DFT results

Within PBEsol, Ru2CeSi2 (I4/mmm) (-3% [100] uniaxial strain) (remark: doubtful) is found to have a total magnetic moment per atom of 0.00 μ_B/atom. Within LDA, AgLiH2 (R-3m) (remark: doubtful: the gap is so narrow that the bands may be crossed or inverted) is found to have a calculated band-gap energy of 0.05 eV. Within GFN1-xTB (tight binding), ordered In0.75Al0.25N (Pm) ((001) plane strained biaxially by +3%, remaining dimensions unchanged) is found to have a total energy per atom referenced to zero strain of 15.67 meV per atom and an average in-plane stress (σxx + σyy)/2 (tensile > 0) of 4.898 GPa. Ti3TaSi4 (Pmmm) was studied in PBEsol, where its crystal density equals 6.230 g/cm3, its nearest-neighbor distance averaged over all atoms equals 2.585 Å, its a equals 3.557 Å, its lattice parameter b equals 4.340 Å, its length of lattice vector c equals 7.543 Å and its average nearest-neighbor distance at the 12-coordinate Ta site equals 2.768 Å. Within PET-OMat-S (machine-learned potential), CoFeB2 (I-4m2) is found to have a frequency of the lowest Γ-point optical mode (negative values denote imaginary frequencies) of 183.2 cm^-1. Within r2SCAN, Ga4N2PAs (I-42m) (ε_biax = +1% in the (110) plane) is found to have an a of 5.061 Å, a length of lattice vector c of 10.13 Å, a crystal density of 5.285 g/cm3, a nearest-neighbor distance averaged over all atoms of 2.131 Å, a min. N–1NN distance of 2.058 Å and a longest N bond length in the first coordination shell of 2.076 Å. bismuth antimonide (P2/m) (+3% shear deformation between [001] and [010]) was studied in PBEsol, where its total energy per atom referenced to zero strain equals 1.396 meV per atom and its shear stress equals 0.460 GPa. Cu3TeS3Cl (R3m) (ε_biax = +1.6% in the (0001) plane) was studied in PBE (remark: without LO-TO splitting), where its highest-frequency Γ mode without LO–TO splitting equals 321 cm^-1. Experiment gives unstrained Cu3TeS3Cl (R3m) a highest zone-centre phonon of 359 cm⁻¹ (powder, Raman). Within PBE, Hf2ZrNb2N5 (I4mm) (+1.6% biaxial strain in the (100) plane, other dimensions held) is found to have a nearest-neighbor distance averaged over all atoms of 2.255 Å, a min. N–1NN distance of 2.233 Å and a longest N bond length in the first coordination shell of 2.395 Å. Al4NPAs2 (P-42m) was studied in PET-OMat-S (machine-learned potential), where its Voigt–Reuss–Hill shear modulus equals 49.83 GPa, its Young's modulus E in the Hill approximation equals 125.8 GPa, its elastic modulus C11 equals 134.7 GPa, its elastic modulus C12 equals 66.76 GPa, its elastic modulus C13 equals 65.40 GPa and its elastic modulus C33 equals 131.9 GPa. Within PBE, W3ZrO8 (P-4m2) is found to have a crystal density of 8.826 g/cm3, a nearest-neighbor distance averaged over all atoms of 2.015 Å, an a of 4.009 Å, a length of lattice vector c of 9.024 Å and an average nearest-neighbor distance at the 6-coordinate W site of 2.040 Å. Within PBEsol, PdCo2 (Immm) (ε_biax = +1.5% in the (001) plane) is found to have a longest Pd bond length in the first coordination shell of 2.628 Å and a perpendicular strain ε⊥ along the (001) normal of -1.400 %.